{"formula": "orthorhombic Rb₄AlGa₃Si₂Ge₂", "sg": "Imm2, orthorhombic", "case": "uniaxial [001] strain of +2.4%", "xc": "hybrid DFT (HSE06)", "theoretical bandgap energy [eV]": 0.60}
{"formula": "ScCo2Sn", "sg": "Fm-3m", "case": "+3% biaxial strain in the (001) plane, other dimensions held", "xc": "MS1", "remark": "doubtful", "ΔE vs. the undeformed cell [meV/atom]": 18.45, "average in-plane stress (σ_xx + σ_yy)/2 (tensile > 0) [GPa]": 5.582}
{"formula": "Sc3Ir2Ag", "sg": "P4/mmm", "xc": "hybrid DFT (HSE06)", "theoretical bandgap energy [eV]": 0.00}
{"formula": "La2CuZnAl6", "sg": "P4mm", "xc": "PET-OMat-S (machine-learned potential)", "formation energy per atom [eV atom⁻¹]": -0.47}
{"formula": "SrAgO2", "sg": "C2/m", "xc": "DFT (PBEsol)", "lowest ω_opt(Γ) (< 0 if imaginary) [cm⁻¹]": 64.04}
{"formula": "tetragonal CdGa₂PbAs₄", "sg": "I4̄2m, tetragonal", "xc": "PBE0-1/3", "theoretical direct band gap [eV]": 1.198}
{"formula": "tetragonal strontium carbide", "sg": "I4/mmm, tetragonal", "case": "(100)-plane biaxial strain: +1%", "xc": "PBE0", "theoretical bandgap energy [eV]": 3.64}
{"formula": "Heusler Co₂MnGa", "case": "(111)-plane biaxial strain: +2%", "xc": "hybrid DFT (HSE06)", "theoretical bandgap energy [eV]": 0.00, "expt.": "unstrained Co2MnGa (Fm-3m): band gap 0 eV (a metal, no gap)"}
{"formula": "tetragonal Hf₄ZrRh", "sg": "P4/mmm, tetragonal", "xc": "DFT (PBEsol)", "lowest ω_opt(Γ) (< 0 if imaginary) [cm⁻¹]": 52.80, "ρ_ph(300 K) in the ab plane [μΩ cm]": 39.69, "c-axis electron-phonon resistivity at 300 K [μΩ cm]": 81.23, "EPC constant λ": 0.740, "300 K electron mean free path [nm]": 2.635}
{"formula": "chalcopyrite silver indium sulfide", "sg": "I4̄2d, tetragonal", "xc": "PET-OMat-S (machine-learned potential)", "mean atomic volume [Å^3/atom]": 25.2, "expt.": "volume 24.16 Å³/atom (diffraction)"}
{"formula": "orthorhombic CsAg₂Br₃", "sg": "Immm, orthorhombic", "xc": "hybrid DFT (HSE06)", "mean atomic volume [Å^3/atom]": 33.3}
{"formula": "AgInGa4S4Se4", "sg": "P-42m", "xc": "DFT (r2SCAN)", "mean atomic volume [Å^3/atom]": 24.2}
{"formula": "cubic ZrNbF₆", "sg": "Fm3̄m, cubic", "xc": "DFT (r2SCAN)", "density [g/cm3]": 3.445, "length of lattice vector a [Å]": 8.315}
{"formula": "monoclinic HgZn₃S₄", "sg": "Cm, monoclinic", "xc": "AM05", "mean atomic volume [Å^3/atom]": 20.8}
{"formula": "LiNbO3-type magnesium titanate", "sg": "R3c, rhombohedral", "case": "(101̄0)-plane biaxial strain: +2%", "xc": "DFT (r2SCAN)", "c-axis length [Å]": 14.02, "density [g/cm3]": 3.814, "mean nearest-neighbour distance [Å]": 1.888, "minimum distance from O to its nearest neighbors [Å]": 1.838, "maximum first-shell O–neighbour separation r_max [Å]": 2.211, "out-of-plane strain ε_⊥ for the (101̄0) orientation [%]": -1.317, "expt.": "MgTiO3 (LiNbO3-type, R3c): a = 5.077, c = 13.716 Å (quenched from 21 GPa and 1600 °C, measured at ambient pressure, powder X-ray diffraction); unstrained MgTiO3 (hexagonal, R-3): density 3.85 g/cm³ (298 K)"}
{"formula": "SrCaCdAsSb", "sg": "Cmc21", "case": "+1% uniaxial strain along [100]", "xc": "MS0", "ΔE vs. the undeformed cell [meV/atom]": 0.675, "uniaxial stress σ (positive in tension) [GPa]": 0.772}
{"formula": "orthorhombic Y₂Co₂In", "sg": "Immm, orthorhombic", "case": "cell parameters taken from Y₂Ir₂In", "xc": "r2SCAN+rVV10", "D(E) averaged from about 0.2 eV below to about 0.2 eV above E_F [states/eV per atom]": 0.675, "spin polarisation near the Fermi level [%]": -40.80, "max. atomic spin moment m_s [μB]": 1.670}
{"formula": "trigonal Mg₃Cd₂HgS₆", "sg": "P3m1, trigonal", "xc": "DFT (r2SCAN)", "remark": "without LO-TO splitting", "top zone-centre optical mode [cm⁻¹]": 393}
{"formula": "Mo2TiSi3", "sg": "Amm2", "case": "+0.75% uniaxial strain along [010]", "xc": "MS-PBEl", "mean atomic volume [Å^3/atom]": 14.3}
{"formula": "trigonal Ta₂WSnS₈", "sg": "P3m1, trigonal", "xc": "r2SCAN+rVV10", "formation energy per atom [eV atom⁻¹]": -0.90}
{"formula": "tetragonal Cu₄Ag₄Ge", "sg": "I4/mmm, tetragonal", "xc": "DFT (PBEsol)", "lowest ω_opt(Γ) (< 0 if imaginary) [cm⁻¹]": 63.96}
{"formula": "MnFeIr6Al4", "sg": "C2/m", "xc": "DFT (PBEsol)", "magnetic moment [μB per atom]": 0.73}
{"formula": "trigonal Al₃P₂As", "sg": "P3m1, trigonal", "case": "uniaxial [11̄00] strain of +1.5%", "xc": "DFT (r2SCAN)", "remark": "without LO-TO splitting", "top zone-centre optical mode [cm⁻¹]": 442}
{"formula": "alpha-lead dioxide", "sg": "Pbcn, orthorhombic", "xc": "DFT (r2SCAN)", "remark": "without LO-TO splitting", "top zone-centre optical mode [cm⁻¹]": 623, "expt.": "PbO2 (P42/mnm): highest zone-centre phonon 653 cm⁻¹ (Raman)"}